Computed values

GLLB-SC gives cesium bismuth bromide (No. 164) (biaxial ε$_∥$ = +1.5%, (0001) plane) a calculated band gap E$_g$ of 4.28 eV. As measured, unstrained Cs3Bi2Br9 (layered vacancy-ordered perovskite, P-3m1) has an optical gap of 2.46 eV (powder, UV-vis reflectance). PET-OMat-S+D3(BJ) (machine-learned potential) gives LiTiRuBi (No. 216) a longitudinal sound velocity v$_l$ (polycrystalline) of 4.556 km/s, a v$_t$ (polycrystal) of 2.267 km/s and a Debye temperature from elastic constants of 302.4 K. TM predicts that BaSrCa$_2$P$_2$O (No. 107) (uniaxial [001] strain of +1%) has an elastic strain energy of 0.608 meV atom⁻¹ and a uniaxial stress σ (positive in tension) of 0.898 GPa. DFT (LDA) gives BAl$_3$P$_2$As$_2$ (No. 25) a calculated direct band gap of 0.520 eV. rev-vdW-DF2 gives TaNSe (No. 166) a V/N of 16.7 Å^3/atom. hybrid DFT (HSE06) gives InScZnO$_4$ (No. 160) (same cell size and shape as InGaZnO$_4$) a calculated direct band gap of 3.806 eV. DFT (r2SCAN) predicts that In$_5$AlAs$_3$Sb$_3$ (No. 156) (remark: without LO-TO splitting) has a top zone-centre optical mode of 349 cm⁻¹. r2SCAN+SOC predicts that Mo$_2$GaC MAX phase has an average DOS within approximately ±0.2 eV of the Fermi level of 0.538 states/eV per atom. DFT (r2SCAN) predicts that NbMo$_2$C$_2$ (No. 166) has a mass per unit volume of 8.548 g cm⁻³, a ⟨d$_{NN}$⟩ of 2.134 Å, a lattice parameter a of 3.064 Å, a cell length c of 22.14 Å and a Mo-site bond length averaged over the 3 nearest neighbours of 2.110 Å. DFT (PBEsol) gives Ag2ZnSnS4 (Pc) (+0.75% biaxial strain in the (001) plane) a V/N of 22.4 Å^3/atom. PET-MAD-S 1.6 (machine-learned potential) gives Ag2Zn2AlGaS6 (P1) a Voigt–Reuss–Hill shear modulus of 23.56 GPa, a VRH Young's modulus of 63.24 GPa, a ν (Hill average) of 0.342, a longitudinal sound velocity v$_l$ (polycrystalline) of 4.818 km/s, a v$_t$ (polycrystal) of 2.360 km/s and a Debye temperature from elastic constants of 287.0 K. DFT (r2SCAN) gives In5Ga2Sb7 (R3m) an average DOS within approximately ±0.4 eV of the Fermi level of 0.055 states/eV per atom.